Simulation summary

Q: What does r²SCAN+D4 give for Cd incorporated on the Li sublattice in trigonal KLiSO4 (1 in every 6 substituted)?
A: The calculated maximum gap around the Fermi energy is 2.749 eV and the calculated HOMO-LUMO energy gap ΔE_HL is 1.179 eV.

Q: What does HISS give for MgCdZn2Te4 (R3m, No. 160)?
A: The calculated maximum gap around the Fermi energy is 2.174 eV and the calculated HOMO-LUMO energy gap ΔE_HL is 2.174 eV.

Q: What does r²SCANh give for a neutral S vacancy (site 7 of 7) in Pb3Bi2S6 (P-1, No. 2) (calculated in a cell of 44 atoms)?
A: The calculated maximum gap around the Fermi energy is 0.879 eV and the calculated HOMO-LUMO energy gap ΔE_HL is 0.879 eV.

Task: estimate the DFT-HSE06 result for a neutral Po antisite on the Cd site in CdPo (F-43m, No. 216) (calculated in a cell of 32 atoms).
Answer: calculated maximum gap around the Fermi energy 0.396 eV

Q: What does DFT-HSE06 give for Al substituting for Zn (site 3 of 4) in Hg3Zn5Te8 (Cm) (1 in 10)?
A: The calculated maximum gap around the Fermi energy is 1.008 eV and the calculated HOMO-LUMO energy gap ΔE_HL is 0.000 eV.

Q: What does DFT (LDA) give for Cd4HgZnS6 (P3m1, No. 156)?
A: The calculated maximum gap around the Fermi energy is 0.475 eV and the calculated HOMO-LUMO energy gap ΔE_HL is 0.475 eV.

Q: What does r²SCAN+D3(BJ) give for ZrBr2I2 (P-1, No. 2)?
A: The calculated maximum gap around the Fermi energy is 2.295 eV and the calculated HOMO-LUMO energy gap ΔE_HL is 2.295 eV.

Task: estimate the PBE0 result for Cd2HgZnTe4 (Pmm2, No. 25).
Answer: calculated maximum gap around the Fermi energy 1.852 eV and calculated HOMO-LUMO energy gap ΔE_HL 1.852 eV

When undoped CdSnO3 (Pnma) is measured, the band gap is 3.0 eV (powder).
Task: estimate the DFT-r2SCAN result for Se incorporated on the O sublattice (3-fold site) in perovskite CdSnO3 (8.33% Se-doped).
Answer: calculated maximum gap around the Fermi energy 0.694 eV and calculated HOMO-LUMO energy gap ΔE_HL 0.694 eV

When Mg2SiO4 (forsterite, Pnma) is measured, the band gap is 8.7 eV (300 K, normal-incidence specular reflectance).
Q: What does r²SCAN-L give for Mg2SiO4 (P-3m1, No. 164)?
A: The calculated maximum gap around the Fermi energy is 5.229 eV and the calculated HOMO-LUMO energy gap ΔE_HL is 5.229 eV.

Q: What does DFT-PBEsol give for Hg incorporated on the Cu sublattice in BaCu2O2 (I41/amd, No. 141) (1 in every 12 substituted) (remark: doubtful)?
A: The calculated maximum gap around the Fermi energy is 0.747 eV.

Task: estimate the DFT-HSE06 result for S incorporated on the O sublattice (site 4 of 4) in NbVO5 (Pnma, No. 62) (1 in every 20 substituted).
Answer: calculated maximum gap around the Fermi energy 2.277 eV and calculated HOMO-LUMO energy gap ΔE_HL 2.277 eV